{"compound": "Fr2GeAs2", "space_group": "C2/c, no. 15", "system": "Ge_{As}^0 center, cell size N_atoms = 30", "method": "DD-RSH-CAM", "theoretical largest gap near E_F [eV]": 1.250, "theoretical E_LUMO − E_HOMO [eV]": 1.250, "total spin moment per cell [Bohr magnetons]": 1, "maximum local spin moment [Bohr magnetons]": 0.294}
{"compound": "Fr2TlTaO4", "space_group": "Imm2, no. 44", "method": "hybrid DFT (HSE06)", "theoretical largest gap near E_F [eV]": 4.799, "theoretical E_LUMO − E_HOMO [eV]": 4.799}
{"compound": "vacancy-ordered double perovskite Cs2TeBr6", "system": "V_{Cs}^0 center, cell size N_atoms = 36", "measured": "undoped Cs2TeBr6 (Fm-3m): optical gap = 2.2 eV (optical)", "method": "DFT (LDA)", "remark": "doubtful: the moment doesn't fit the electron count, so bands are partly filled on this k-mesh", "theoretical largest gap near E_F [eV]": 1.922, "theoretical E_LUMO − E_HOMO [eV]": 0.000}
{"compound": "Sc2AlNbO7", "space_group": "Cm, no. 8", "system": "V_{O}^0 center (site 4 of 5), cell size N_atoms = 33", "method": "GW (G0W0@r²SCAN)", "remark": "doubtful", "theoretical largest gap near E_F [eV]": 3.612}
{"compound": "VInF3", "space_group": "Pm-3m", "method": "hybrid DFT (HSE06)", "theoretical largest gap near E_F [eV]": 2.305, "theoretical E_LUMO − E_HOMO [eV]": 2.305, "maximum local spin moment [Bohr magnetons]": 2.452}
{"compound": "AuCuTeSe3", "space_group": "P2_1/m, no. 11", "system": "Po_{Te} center, site fraction 1/8", "method": "hybrid DFT (HSE06)", "remark": "doubtful", "theoretical largest gap near E_F [eV]": 0.373, "theoretical E_LUMO − E_HOMO [eV]": 0.373}
{"compound": "ZnN6", "space_group": "C2, no. 5", "system": "Mg_{Zn} center, site fraction 1/6", "method": "RS-DDH", "theoretical largest gap near E_F [eV]": 6.236, "theoretical E_LUMO − E_HOMO [eV]": 6.236}
{"compound": "Cs2PtCl2Br2", "space_group": "Pmm2, no. 25", "system": "Te_{Br} center, site fraction 1/8", "method": "HSE03", "theoretical largest gap near E_F [eV]": 1.212, "theoretical E_LUMO − E_HOMO [eV]": 0.895, "total spin moment per cell [Bohr magnetons]": 1, "maximum local spin moment [Bohr magnetons]": 0.491}
{"compound": "InGa3P2As2", "space_group": "R3m", "method": "DFT (r2SCAN)", "theoretical largest gap near E_F [eV]": 0.607, "theoretical E_LUMO − E_HOMO [eV]": 0.607}
{"compound": "CsMnO6At", "space_group": "P312", "method": "revM06", "remark": "doubtful", "theoretical largest gap near E_F [eV]": 4.064}
{"compound": "In3Ga5P2As6", "space_group": "Cm, no. 8", "system": "Se_{As} center (site 2 of 6), site fraction 1/18", "method": "hybrid DFT (HSE06)", "theoretical largest gap near E_F [eV]": 0.334, "theoretical E_LUMO − E_HOMO [eV]": 0.000}
{"compound": "MgCd5Te6", "space_group": "P-4m2, no. 115", "system": "Mg_{Cd}^0 center (site 1 of 3), cell size N_atoms = 24", "method": "DFT (LDA)", "theoretical largest gap near E_F [eV]": 1.002, "theoretical E_LUMO − E_HOMO [eV]": 1.002}
{"compound": "anticotunnite Li2O", "measured": "Li2O (Fm-3m): band gap = 8.0 eV", "method": "TASK", "theoretical largest gap near E_F [eV]": 9.009, "theoretical E_LUMO − E_HOMO [eV]": 9.009}
{"compound": "delafossite AgInO2", "space_group": "R-3m", "measured": "band gap = 2.05 eV (3-layer polytype, powder, diffuse reflectance)", "method": "HSE12", "theoretical largest gap near E_F [eV]": 2.102, "theoretical E_LUMO − E_HOMO [eV]": 2.102}
{"compound": "Zn2BiSbO6", "space_group": "R-3", "system": "Se substituting for O, 1 in 18", "method": "HSE12", "theoretical largest gap near E_F [eV]": 4.126, "theoretical E_LUMO − E_HOMO [eV]": 4.126}
{"compound": "RbTaP2O8", "space_group": "C2/m, no. 12", "system": "Ta_{i}^0 center, cell size N_atoms = 36", "method": "DD-r²SCANH", "remark": "doubtful", "theoretical largest gap near E_F [eV]": 3.131}
{"compound": "Y2MnS4", "space_group": "Cmc21", "system": "neutral Y vacancy (7-fold site), 28-atom cell", "method": "LC-ωPBE", "remark": "not the ground state; doubtful", "theoretical largest gap near E_F [eV]": 3.844}
{"compound": "ZrPd2O6", "space_group": "P-31m, no. 162", "system": "Ir_{Pd} center, site fraction 1/6", "method": "mBEEF", "theoretical largest gap near E_F [eV]": 0.388, "theoretical E_LUMO − E_HOMO [eV]": 0.327}
{"compound": "Cd5Zn2Te7", "space_group": "R3m, no. 160", "system": "Te_{Cd}^0 center (site 1 of 5), cell size N_atoms = 42", "method": "HISS", "theoretical largest gap near E_F [eV]": 1.600, "theoretical E_LUMO − E_HOMO [eV]": 1.600}
{"compound": "Sr2SiCN4", "space_group": "C2/m, no. 12", "system": "B_{Si} center, site fraction 1/4", "method": "MS2", "theoretical largest gap near E_F [eV]": 0.811, "theoretical E_LUMO − E_HOMO [eV]": 0.730}
{"compound": "β-CoSO4", "system": "V_{S}^0 center, cell size N_atoms = 48", "method": "hybrid DFT (HSE06)", "remark": "not the ground state; doubtful", "theoretical largest gap near E_F [eV]": 1.245, "theoretical E_LUMO − E_HOMO [eV]": 1.245, "total spin moment per cell [Bohr magnetons]": 24, "maximum local spin moment [Bohr magnetons]": 2.769}
{"compound": "TlAt", "space_group": "Fm-3m, no. 225", "system": "V_{At}^0 center, cell size N_atoms = 32", "method": "r²SCAN+rVV10", "remark": "doubtful", "theoretical largest gap near E_F [eV]": 1.224}
{"compound": "In4Ga3Sb7", "space_group": "I-4m2, no. 119", "method": "hybrid DFT (HSE06)", "theoretical largest gap near E_F [eV]": 0.338, "theoretical E_LUMO − E_HOMO [eV]": 0.338}
{"compound": "Li2AlBS4", "space_group": "I-4, no. 82", "method": "HSEsol", "theoretical largest gap near E_F [eV]": 3.857, "theoretical E_LUMO − E_HOMO [eV]": 3.857}
{"compound": "InRhF6", "space_group": "R-3, no. 148", "method": "hybrid DFT (HSE06)", "theoretical largest gap near E_F [eV]": 4.005, "theoretical E_LUMO − E_HOMO [eV]": 4.005}
{"compound": "ordered In0.75Ga0.25Se", "space_group": "P-1, no. 2", "system": "Cd_{In} center (site 3 of 3), site fraction 1/12", "method": "HSE06+D3(BJ)", "theoretical largest gap near E_F [eV]": 0.547, "theoretical E_LUMO − E_HOMO [eV]": 0.000}
{"compound": "Tl2MoO4", "space_group": "C2", "system": "W substituting for Mo, 1 in 4", "method": "HISS", "theoretical largest gap near E_F [eV]": 4.708, "theoretical E_LUMO − E_HOMO [eV]": 4.708}
{"compound": "Cd2B2O5", "space_group": "P-1, no. 2", "system": "Hg_{B} center (site 1 of 2), site fraction 1/8", "method": "hybrid DFT (HSE06)", "theoretical largest gap near E_F [eV]": 1.861, "theoretical E_LUMO − E_HOMO [eV]": 1.861, "total spin moment per cell [Bohr magnetons]": 1, "maximum local spin moment [Bohr magnetons]": 0.493}
{"compound": "CsRb3Zn2Sn2", "space_group": "Pm, no. 6", "method": "r²SCANh", "theoretical largest gap near E_F [eV]": 1.107, "theoretical E_LUMO − E_HOMO [eV]": 1.107}
{"compound": "Ag2CdO4", "space_group": "C2/c, no. 15", "method": "GW (G0W0@PBEsol)", "theoretical largest gap near E_F [eV]": 1.766, "theoretical E_LUMO − E_HOMO [eV]": 1.766}
{"compound": "tetragonal BiOCl", "space_group": "P4/nmm, no. 129", "system": "V_{O}^0 center, cell size N_atoms = 24", "measured": "undoped BiOCl (P4/nmm): band gap = 3.22 eV", "method": "r²SCAN+D3(BJ)", "theoretical largest gap near E_F [eV]": 2.078, "theoretical E_LUMO − E_HOMO [eV]": 2.078}
{"compound": "BiAlB2O6", "space_group": "C2, no. 5", "system": "S_{O} center (site 2 of 3), site fraction 1/24", "method": "DFT (PBEsol)", "theoretical largest gap near E_F [eV]": 3.590, "theoretical E_LUMO − E_HOMO [eV]": 3.590}